Computed values

hexagonal WMo$_{3}$Se$_{8}$ (P$\bar{6}$m2), neutral selenium vacancy (site 3 of 4), simulation box of 36 atoms by LDA => computed maximum bandgap in the neighbourhood of the Fermi energy 0.228 eV, computed highest occupied to lowest unoccupied eigenvalue gap 0.228 eV
TiMoC (P3m1), (11-20) surface, 6.0 Å film by PBEsol => work function φ 3.58 eV
Ba2Sr3CdO6 (Pmm2) by SevenNet-l3i5 (machine-learned potential) (remark: doubtful: the cell and its end members may not have kept one structure) => excess enthalpy over a mechanical mixture of Pmmm Sr$_{5}$CdO$_{6}$ and Pmmm Ba$_{5}$CdO$_{6}$ 20.95 meV atom⁻¹
tetragonal copper(II) oxide (CuO) (P4$_{2}$/mmc), (101) face, 10.1 Å thin film by PBEsol+D3(BJ) => near-Fermi-level density of states (DOS, window half-width ≈ 0.2 eV) 0.590 states/eV per atom
monoclinic Hg$_{4}$ZnTe$_{5}$ (Cm), antimony-on-tellurium substitution (site 5 of 5), site fraction 1/15 by SevenNet-l3i5 (machine-learned potential) => energy of substitution 0.31 eV
tetragonal K$_{2}$Na$_{3}$Cl$_{5}$ (I4/mmm), (100) face, 6.3 Å thin film by PBE+D3 => EA 1.79 eV
Ga2AsBi (P3m1) by LDA (remark: without LO-TO splitting) => highest Γ-point phonon frequency 250 cm⁻¹
rock-salt ScN (Fm-3m), (001) surface, 13.4 Å film by PBEsol => work function φ 3.58 eV
A-type Y2O3 (P-3m1), neutral O vacancy (4-fold site), under +1% of biaxial strain in the (0001) plane, 30-atom cell by PBE0@PBE => computed maximum bandgap in the neighbourhood of the Fermi energy 3.638 eV, computed highest occupied to lowest unoccupied eigenvalue gap 2.566 eV; vs measured: undoped Y2O3 (cubic, Ia-3): band gap = 5.6 eV
In2AlAs2Sb (Imm2) by r2SCAN => lattice constant a 4.312 Å, cell parameter along the b axis 4.344 Å, c 18.37 Å
monoclinic CaCdI$_{4}$ (P2/m), freestanding sheet, 2L by PET-MAD-S 1.6+D3(BJ) (machine-learned potential) => cleavage energy 0.20 J/m²
C11b niobium disilicide by PET-OMat-S (machine-learned potential) => volume 14.9 Å³ per atom; vs measured: NbSi2 (P6222): volume = 14.60 Å³/atom (diffraction)